First-principles data

PBEsol gives a (0001)-oriented film of Au8AgZn6 (thickness: approx. 11 Å, indexing: ordered cell) a lattice parameter along the a axis of 7.440 angstrom, a mean NN distance of 2.609 angstrom and a height difference Δz between the highest and lowest atoms of 8.470 angstrom. PET-MAD-S 1.6 (machine-learned potential) gives Ra2SrPtO6 [Fm-3m] a mean atomic volume of 16.3 Å³/atom. r2SCAN+rVV10+SOC gives CaYCuTe3(010) [P21/m] (d_slab = 4.2 Å) an ionization potential (IP) of 5.11 eV. MACE-MPA-0 (machine-learned potential) predicts that Ti2CrCN2 [Immm] (remark: without LO-TO splitting) has a highest Γ-point phonon frequency of 586 cm⁻¹. mBEEF predicts that the (110) surface of V3Ru [Fm-3m] (6.3 Å film) has a computed electronic band gap of 0.00 eV. HSE06 gives LuAlSi(110) [Cmcm] (d_slab = 14.7 Å) a computed electronic band gap of 0.00 eV. r2SCAN predicts that Rb2MgFeH6 [P-3m1] has a Voigt–Reuss–Hill shear modulus of 14.52 GPa, a modulus of elasticity (Hill average) of 36.09 GPa, a single-crystal elastic constant C11 of 40.33 GPa, a single-crystal elastic constant C12 of 14.35 GPa, a single-crystal elastic constant C13 of -1.14 GPa and a single-crystal elastic constant C33 of 119.0 GPa. PBEsol predicts that V3Ru3Ga2 [R3m] (remark: without LO-TO splitting) has a highest Γ-point phonon frequency of 282 cm⁻¹. In experiments on ZnSiAs2 (I-42d), the band gap is 1.7 eV. HSE06 predicts that chalcopyrite ZnSiAs2 [I-42d] has a computed widest band gap in the vicinity of the Fermi level of 1.789 eV and a computed energy of the lowest unoccupied state relative to the highest occupied state of 1.789 eV. HISS predicts that AgCu5(010) [Amm2] (d_slab = 5.3 Å) (remark: doubtful: it includes the strain energy of another functional's geometry) has an E_surf of 1.31 J/m2. r2SCAN predicts that Fe2PtPdNi2(110) [P4/mmm] (d_slab = 3.7 Å) has an E_surf of 2.07 J/m2. PBEsol predicts that Ti3MoNi2(110) [P4/mmm] (d_slab = 6.6 Å) has an E_surf of 2.25 J/m2. r2SCAN predicts that In_Ag in MgLaAg2 [P63/mmc] (site fraction 1/16) has an energy of substitution of -0.45 eV. r2SCAN+rVV10 gives neutral Sn_Ge (site 6 of 6) in ordered Sn0.25Ge0.75 [R3m] (32-atom supercell) a N(E) within ~0.4 eV of EF of 0.063 states/eV per atom. BEEF-vdW predicts that SrCuMnSe3(010) [P21/m] (d_slab = 3.9 Å) has a work function of 4.92 eV. PBEsol gives Ge_Al (site 2 of 3) in Ba7Al10 [R-3m] (site fraction 1/20) a N(E) within ~0.4 eV of EF of 0.528 states/eV per atom. PBEsol gives ScNiGe(010) [Pnma] (d_slab = 4.0 Å) a computed electronic band gap of 0.00 eV. PET-OMat-S+D3(BJ) (machine-learned potential) predicts that Ga substituting for Pt (site 1 of 2) in SnPt3Se8 [C2/m] (1 in 6) has an energy of substitution of 0.07 eV. Experimentally, undoped SrSnO3 (perovskite, Pnma) has an optical gap of 4.06 eV. HLE17 predicts that Ti_Sr in strontium stannate (SrSnO3) [Imma] (site fraction 1/8) has a computed widest band gap in the vicinity of the Fermi level of 1.145 eV and a computed energy of the lowest unoccupied state relative to the highest occupied state of 0.476 eV. r2SCAN gives RbScGeCl6(11-20) [P312] (d_slab = 10.0 Å) an ionization potential (IP) of 6.99 eV. PBEsol gives the (100) surface of Al2BP2As [I-4m2] (7.3 Å film) a computed electronic band gap of 0.00 eV. r2SCAN+SOC gives YPt2Si [Pnma] a formation energy from the elements of -1.23 eV/atom. BLYP gives Ag2Cu5(100) [I4/mmm] (d_slab = 5.5 Å) a work function of 3.95 eV. HSE06 gives In5NAs3Sb(11-20) [R3m] (d_slab = 4.2 Å) (remark: doubtful: it includes the strain energy of another functional's geometry) an E_surf of 0.24 J/m2. r2SCAN predicts that MgTiAuAg [F-43m] has a formation energy from the elements of -0.29 eV/atom. HSEsol+SOC gives the (100) surface of Ta3WMo2 [Cmmm] (4.6 Å film) a N(E) within ~0.2 eV of EF of 0.951 states/eV per atom. HSE06 gives GdRu4Sn6 [I-42m] a net magnetic moment μ of 0.65 μ_B/atom. vdW-DF3-opt2 gives SrCaPdNiAs4 [P1] (remark: doubtful: it includes the strain energy of another functional's geometry) a mixing energy relative to Sr2PdNiAs4 and Ca2PdNiAs4 in the Amm2 structure of 3.430 meV/atom. mBEEF predicts that VW3CN3(11-20) [P3m1] (d_slab = 7.1 Å) has a work function of 4.75 eV. HISS gives Ni2Se3 [R-3c] a computed electronic band gap of 0.00 eV. r2SCAN gives neutral V_Ru in LaFeRuGe2 [I-4m2] (25-atom supercell) an avg. 1NN radial relaxation around the defect (+ outward, − inward) of -0.135 angstrom and a maximum change in position of a host atom of 0.142 angstrom. r2SCAN predicts that Ag2In5 [I4/mmm] has a N(E) within ~0.4 eV of EF of 0.378 states/eV per atom.